First-principles data

We ran DFT-PBEsol on rhombohedral KLiTa2O6 (R32, no. 155) (8 GPa) and found that its calculated lowest direct band-gap energy E_dir is 2.767 eV.
When HfPtS4 (P2/m) (-1.5% biaxial strain in the (100) plane) is calculated with PBE+D3(BJ), the calculated lowest direct band-gap energy E_dir is 0.867 eV.
We ran DFT-PBEsol on orthorhombic BaPbSn2O6 (Pmm2, no. 25) and found that its calculated lowest direct band-gap energy E_dir is 1.686 eV.
We ran HSE03 on trigonal GeBi4Te7 (P-3m1, no. 164) and found that its calculated lowest direct band-gap energy E_dir is 0.635 eV. Experimentally, GeBi4Te7 (P-3m1) has a band gap of 0.22 eV (0 K).
We ran rev-vdW-DF2 on trigonal ordered WS1.5Se0.5 (P3m1, no. 156) and found that its calculated lowest direct band-gap energy E_dir is 1.404 eV.
When hexagonal InS (P-6m2, no. 187) (fixed InSe cell) is calculated with HSE06@PBE, the calculated lowest direct band-gap energy E_dir is 1.033 eV. In experiments on unstrained InS (orthorhombic, Pnnm), the smallest direct gap is 2.58 eV (single crystal, 10 K, optical absorption).
We ran HSE06@PBE on rhombohedral InGaAl2O6 (R3, no. 146) (2.5 GPa) and found that its calculated lowest direct band-gap energy E_dir is 5.185 eV.
We ran GW (G0W0 from PBE) on HfO2 (P42/nmc) (+1.5% shear strain between [001] and [100]) and found that its calculated lowest direct band-gap energy E_dir is 6.428 eV. As measured, unstrained HfO2 (phase not stated) has a smallest direct gap of 5.9 eV.
We ran WC on a two-dimensional crystal of ordered WSe1.5Te0.5 (uniaxial strain εyy = +1.5%, y in-plane and ⊥ shortest lattice vector) and found that its calculated lowest direct band-gap energy E_dir is 1.331 eV.
When wurtzite AlN ((0001) plane strained biaxially by +3%) is calculated with PBE0@PBE, the calculated lowest direct band-gap energy E_dir is 5.596 eV. As measured, unstrained AlN (2H, P63mc) has a band gap of 6.2 eV (300 K).
When orthorhombic Sb2SSeI2 (Pmn21, no. 31) (+2.4% [010] uniaxial strain) is calculated with HSE06@PBE, the calculated lowest direct band-gap energy E_dir is 2.166 eV.
When YTaO4 (P-4m2) is calculated with HSEsol, the calculated lowest direct band-gap energy E_dir is 4.258 eV. As measured, YTaO4 (C2/c) has a band gap of 5.0 eV (transmittance).
When cubic LiF (Fm-3m, no. 225) (5 GPa) is calculated with GW (G0W0 from PBE), the calculated lowest direct band-gap energy E_dir is 14.34 eV. Experimentally, LiF (NaCl structure, Fm-3m) at ambient pressure has a band gap of 13.6 eV.
When TiO2-II (Pbcn) (-0.5% uniaxial strain along [001]) is calculated with DFT (LDA), the calculated lowest direct band-gap energy E_dir is 2.699 eV. In the lab, unstrained TiO2 (anatase, I41/amd) shows a smallest direct gap of 3.5 eV.
We ran DFT (r2SCAN) on Sc2Ge2S5 (P-3m1) and found that its calculated lowest direct band-gap energy E_dir is 1.114 eV.
We ran HSE06@PBE on a two-dimensional crystal of Zr3Cl4F2 (uniaxial strain εyy = +1.5%, y in-plane and ⊥ shortest lattice vector) and found that its calculated lowest direct band-gap energy E_dir is 1.837 eV.
We ran vdW-DF-cx on rhombohedral ordered KCl0.5Br0.5 (R-3m, no. 166) (-1.5% [11-20] uniaxial strain) and found that its calculated lowest direct band-gap energy E_dir is 4.791 eV.
When orthorhombic KScSn2O6 (Amm2, no. 38) is calculated with DFT-PBE, the calculated lowest direct band-gap energy E_dir is 1.691 eV.
We ran DFT (r2SCAN) on tetragonal ZrOS (P4/nmm) (-3% uniaxial strain along [110]) and found that its calculated lowest direct band-gap energy E_dir is 1.103 eV.
We ran rev-vdW-DF2 on monoclinic Mg2PbGeO4 (Cm, no. 8) and found that its calculated lowest direct band-gap energy E_dir is 1.931 eV.
We ran PBE0@PBE on a sheet of BiSb3S6 (+2% uniaxial strain in its plane, at right angles to a shortest lattice vector) and found that its calculated lowest direct band-gap energy E_dir is 2.979 eV.
We ran DFT (LDA) on rhombohedral ordered CaSe0.5Te0.5 (R3m, no. 160) and found that its calculated lowest direct band-gap energy E_dir is 2.670 eV.
We ran HSE06@PBE on Zr3Si5C8 (P-4) (+1% biaxial strain in the (100) plane) and found that its calculated lowest direct band-gap energy E_dir is 1.141 eV.
We ran GLLB-SC on HfSnO4 (P-3m1) and found that its calculated lowest direct band-gap energy E_dir is 4.508 eV.
When beta-BiNbO4 is calculated with HSE06@PBE, the calculated lowest direct band-gap energy E_dir is 4.243 eV. Experimentally, it has a band gap of 3.36 eV (powder, diffuse reflectance).
When orthorhombic GaB2N3 (Cmcm, no. 63) is calculated with r2SCAN+rVV10, the calculated lowest direct band-gap energy E_dir is 3.051 eV.
We ran LAK on tetragonal InBP2 (P-4m2, no. 115) (+3% biaxial strain in (001), no Poisson relaxation) and found that its calculated lowest direct band-gap energy E_dir is 0.923 eV.
When GaAl3AsSb3 (Cm) (+1% biaxial strain in the (100) plane) is calculated with DFT (LDA), the calculated lowest direct band-gap energy E_dir is 0.377 eV.
We ran HSE06@PBE on BaSrHf2O6 (P4/mmm) (+2% biaxial strain in the (100) plane) and found that its calculated lowest direct band-gap energy E_dir is 5.564 eV.
When tetragonal MgSnP2 (I-42d, no. 122) is calculated with HSE06@PBE, the calculated lowest direct band-gap energy E_dir is 1.901 eV.
We ran HSE06@PBE on a sheet of MgZnPI (+3% uniaxial strain in its plane, at right angles to a shortest lattice vector, other dimensions held) and found that its calculated lowest direct band-gap energy E_dir is 1.873 eV.
We ran PBE+D3 on α-cristobalite SiO2 (P41212, no. 92) (+1% [110] uniaxial strain) and found that its calculated lowest direct band-gap energy E_dir is 5.977 eV. Experimentally, unstrained SiO2 (P42/mnm) has an optical gap of 8.75 eV (single crystal, 290 K, optical absorption threshold).